Calculated properties

r²SCAN run on Co2CuO4Pt (P2/c), 2 + 2 superlattice finished: average DOS within approximately ±0.4 eV of the Fermi level = 0.259 states/eV per atom
PBEsol+DMFT run on GeMn2Pd4Si (Amm2), 1 + 1 superlattice finished: calculated E_gap = 0.00 eV
SevenNet-0 (machine-learned potential) run on MnMo2O8Zn (P2), 1 + 1 superlattice finished: isotropic shear modulus μ (Hill approximation) = 26.30 GPa, Hill-averaged Young's modulus = 73.35 GPa, maximum zone-centre phonon frequency ω_max of the modelled cell = 802.0 cm^-1, Poisson's ratio ν_H in the Hill approximation = 0.395, aggregate compressional wave velocity V_P = 5.395 km s⁻¹, S-wave velocity of the polycrystalline material = 2.251 km s⁻¹
rigid-ion Morse (force field) run on AlCu2O4Sc (R-3m), 1 + 1 superlattice finished: mean atomic volume = 11.3 Å3/atom
HSE06 run on As2Ca2Eu2O (I4/mmm), 1 + 1 superlattice (remark: doubtful) finished: calculated E_gap = 0.80 eV
HSE06 run on Zr2WAu (P4/mmm) finished: calculated E_gap = 0.00 eV
HSE06 run on titanium(IV) selenide (R-3m) finished: calculated E_gap = 0.00 eV [experimental value: TiSe2 (1T, normal state (1x1x1), P-3m1): band gap = 0.07 eV (300 K, earlier equilibrium experiments)]
HSE06 run on AgAl2LaPdPt (P2/c), 2 + 2 superlattice finished: mean atomic volume = 19.5 Å3/atom
PBEsol run on CoNiSi (Pnma) finished: unit cell dimension a = 4.916 Å, cell length b = 3.650 Å, c = 6.985 Å, crystal density = 7.723 g/cc, ⟨d_NN⟩ = 2.284 Å, average distance between Si and its 10 nearest neighbours = 2.386 Å [experimental value: a = 4.964 Å (powder, Guinier X-ray diffraction, on the paper's own axes)]
r²SCAN run on Ge2NiSnSr (I4mm) finished: formation enthalpy = -0.42 eV atom⁻¹
r²SCAN run on AgAuIn4 (P-3m1), 4 + 4 superlattice finished: formation enthalpy = -0.07 eV atom⁻¹
LDA run on CGa2GeTi4 (P-6m2), 2 + 2 superlattice (remark: doubtful: it includes the strain energy of another functional's geometry) finished: formation enthalpy = -0.58 eV atom⁻¹